Simulation summary

4H-SnS2 (space group P63mc) (+2% biaxial strain in the (0001) plane) was studied in r2SCAN+rVV10, where its calculated electronic band gap equals 1.34 eV. Experiment gives unstrained SnS2 (4-layer polytype, P63mc) a band gap of 2.22 eV (optical absorption). Within r2SCAN-L, TiAu4 (space group I4/m) (-1.5% uniaxial strain along [100]) is found to have a calculated electronic band gap of 0.00 eV. Within DFT-HSE06, ZrAg5 (space group Cmmm) is found to have a calculated electronic band gap of 0.00 eV. MgAl2O4 (space group Cmcm) (+1.5% uniaxial strain along [100]) was studied in DFT-PBEsol, where its calculated electronic band gap equals 4.99 eV. InSe (space group Pnnm) was studied in DFT-HSE06, where its calculated electronic band gap equals 1.60 eV. In experiments on InSe (phase not stated), the band gap is 1.3 eV (300 K). Within PBE0, In3P2N (space group I-4m2) is found to have a calculated electronic band gap of 0.93 eV. Within TASK, Hf4RhIn (space group P4/mmm) (+2.4% biaxial strain in the (001) plane) is found to have a calculated electronic band gap of 0.00 eV. LiO8 (space group P-1) was studied in HISS, where its calculated electronic band gap equals 0.00 eV. ordered Hf0.5Zr0.5O2 (space group P21/m) was studied in DD-r2SCANH, where its calculated electronic band gap equals 6.84 eV. LaTiSi (space group P4/nmm) was studied in mBEEF, where its calculated electronic band gap equals 0.00 eV. BaSrN6Cl2 (space group Pm) was studied in DFT-r2SCAN, where its calculated electronic band gap equals 4.54 eV. Within WC, WNi2 (space group P6/mmm) is found to have a calculated electronic band gap of 0.00 eV.